Simulation summary

Au (space group Fm-3m) | PET-OMAD-S (machine-learned potential) | mean atomic volume 16.9 Å³/atom [experimental value: volume = 16.88 Å³/atom (293 K, diffraction)]
Ta₂Si (space group I4/mcm) | DFT (PBE) | electronic DOS in a window of about ±0.2 eV centered on the Fermi energy 0.563 states/eV per atom
Al₂NiCo (space group P4/mmm) | DFT (PBE) | electronic DOS in a window of about ±0.4 eV centered on the Fermi energy 0.466 states/eV per atom | electron spin polarization in an energy window around EF 2.27 % | largest local spin magnetic moment μ_spin 0.638 μ_B
AlB2-type LuB2 (space group P6/mmm) | PET-MAD-S 1.6 (machine-learned potential) (remark: without LO-TO splitting) | highest phonon wavenumber at q = 0 (without LO–TO splitting) 631 1/cm